{"compound": "Pb5SnS4Se2", "space_group": "P-3m1", "system": "-1.2% biaxial strain parallel to (11-20)", "method": "LC-ωPBE", "theoretical smallest valence-to-conduction band gap at the same k-point [eV]": 4.209, "energy difference ΔE with respect to the unstrained lattice [meV/atom]": 2.770, "average in-plane stress (σxx + σyy)/2 (tensile > 0) [GPa]": -1.412}
{"compound": "ordered NiGe0.5Si0.5", "space_group": "Pmn21", "method": "PET-OMat-S (machine-learned potential)", "incompressibility [GPa]": 149}
{"compound": "Au4SrAs2", "space_group": "R-3m", "method": "LDA", "formation energy per atom [eV atom⁻¹]": -0.3}
{"compound": "PbSi2CGe2", "space_group": "Imm2", "method": "optB88-vdW", "remark": "without LO-TO splitting", "highest optical phonon frequency at Γ [cm-1]": 898}
{"compound": "CdMg4S2Se3", "space_group": "R3m", "method": "MACE-MPA-0+D3(BJ) (machine-learned potential)", "volume [Å^3/atom]": 25}
{"compound": "K2Rb2SeSO6", "space_group": "P3m1", "method": "LDA", "remark": "doubtful: it includes the strain energy of another functional's geometry", "formation energy per atom [eV atom⁻¹]": -1.9}
{"compound": "Na2GeBr4", "space_group": "Cmmm", "method": "HISS", "volume [Å^3/atom]": 30}
{"compound": "Be5Se2Te3", "space_group": "I-4m2", "system": "at 12 GPa", "method": "r²SCAN", "lattice parameter a [Å]": 3.704, "length of lattice vector c [Å]": 25.95, "mass density [g/cc]": 5.464, "avg. NN distance rNN [Å]": 2.248, "shortest bond length from Be to its first coordination sphere [Å]": 2.185, "longest Be bond length in the first coordination shell [Å]": 2.321}
{"compound": "Ti6GaSi", "space_group": "Pm-3", "method": "PBEsol", "incompressibility [GPa]": 133}
{"compound": "TiAgCu2", "space_group": "Fm-3m", "method": "r²SCAN", "volume [Å^3/atom]": 14}
{"compound": "Cd3Se2Te", "space_group": "Pmm2", "system": "fixed Hg3Se2Te cell", "method": "PBEsol", "avg. NN distance rNN [Å]": 2.685, "average nearest-neighbor distance at the 4-coordinate Cd site [Å]": 2.712}
{"compound": "ThOHF", "space_group": "R-3m", "method": "HSE06+D3(BJ)", "C13 [GPa]": 15.59, "C33 [GPa]": 55.14, "C44 [GPa]": 6.30, "νH": 0.329}
{"compound": "Fe3Ge", "space_group": "Fm-3m", "expt.": "Fe3Ge (P63/mmc): volume = 12.21 Å³/atom (diffraction)", "method": "PBEsol", "volume [Å^3/atom]": 11}
{"compound": "NaAlSnTe2Se2", "space_group": "C2", "method": "HSE06", "theoretical band-gap energy [eV]": 2.4}
{"compound": "CsKAuBi", "space_group": "Ama2", "method": "Hartree-Fock", "volume [Å^3/atom]": 47}
{"compound": "Rb2CaCl2I2", "space_group": "I4/mmm", "system": "at p = 6 GPa", "method": "r²SCAN", "lattice parameter a [Å]": 5.063, "length of lattice vector c [Å]": 17.02, "mass density [g/cc]": 4.079, "avg. NN distance rNN [Å]": 2.893, "shortest bond length from Ca to its first coordination sphere [Å]": 2.531, "longest Ca bond length in the first coordination shell [Å]": 2.531}
{"compound": "PdPt5", "space_group": "C2/m", "method": "PET-OMat-S (machine-learned potential)", "volume [Å^3/atom]": 16}
{"compound": "RbH", "space_group": "R3m", "expt.": "RbH (Fm-3m): cohesive energy = 82.8 kcal/mol (298 K)", "method": "AFQMC", "E_coh [eV atom⁻¹]": 1.800}
{"compound": "YRuIn5", "space_group": "P4/mmm", "method": "PET-MAD-S 1.6 (machine-learned potential)", "isotropic shear modulus μ (Hill approximation) [GPa]": 39.71, "VRH Young's modulus [GPa]": 100.5, "C11 [GPa]": 125.3, "C12 [GPa]": 36.59, "C13 [GPa]": 52.32, "C33 [GPa]": 109.7}
{"compound": "PdAu2Zn2", "space_group": "R-3m", "system": "-0.5% biaxial strain parallel to (0001)", "method": "HSE06", "lowest q = 0 optical phonon frequency ν_opt (minus sign if imaginary) [cm-1]": 94.56}
{"compound": "CeZrPd2Sb2", "space_group": "P-3m1", "method": "MACE-MPA-0 (machine-learned potential)", "remark": "not the ground state", "formation energy per atom [eV atom⁻¹]": -0.9}
{"compound": "HgAl2SeTe3", "space_group": "P1", "method": "vdW-DF-cx", "CBM effective mass [m₀]": 0.15}
{"compound": "Sc2MoB6", "space_group": "P6/mmm", "method": "PBEsol", "density of electronic states g(E) within roughly 0.2 eV on either side of the Fermi level [states/eV per atom]": 0.140, "isotropic shear modulus μ (Hill approximation) [GPa]": 234.9, "VRH Young's modulus [GPa]": 532.6, "C11 [GPa]": 599.8, "C12 [GPa]": 48.89, "C13 [GPa]": 124.3}
{"compound": "Ca3La3AlGa2Si3", "space_group": "C2", "method": "r²SCAN", "volume [Å^3/atom]": 26}
{"compound": "RuRh", "space_group": "P4/mmm", "method": "mBEEF", "remark": "doubtful", "enthalpy of mixing ΔH_mix with respect to pure Fm-3m rhodium and Fm-3m ruthenium [meV/atom]": 0.668}
{"compound": "ZrTi2Pt3Si3", "space_group": "P3m1", "system": "-2% biaxial strain parallel to (0001)", "method": "r²SCAN", "strain perpendicular to the (0001) plane [%]": 1.673}
{"compound": "CsCoS2", "space_group": "Immm", "method": "BEEF-vdW", "density of electronic states g(E) within roughly 0.4 eV on either side of the Fermi level [states/eV per atom]": 0.944, "spin polarization ratio near the Fermi energy [%]": -8.14, "highest spin moment of any atom [Bohr magnetons]": 1.752}
{"compound": "Ba2TlVO6", "space_group": "Fm-3m", "method": "PBEsol", "νH": 0.298, "aggregate compressional wave velocity VP [km s⁻¹]": 5.438, "polycrystalline shear wave velocity [km s⁻¹]": 2.915, "elastic-constant Debye temperature TD [K]": 404.3}
{"compound": "Pb5Te3SSe", "space_group": "Cm", "method": "PBEsol", "lowest q = 0 optical phonon frequency ν_opt (minus sign if imaginary) [cm-1]": 31.70}
{"compound": "RhPdAs", "space_group": "F-43m", "method": "r²SCAN", "formation energy per atom [eV atom⁻¹]": -0.4}
{"compound": "K4STe", "space_group": "R-3m", "method": "PET-OMat-S (machine-learned potential)", "incompressibility [GPa]": 15}
{"compound": "InB3N4", "space_group": "P-43m", "system": "at p = 3 GPa", "method": "M06-SX", "theoretical band-gap energy [eV]": 5.0}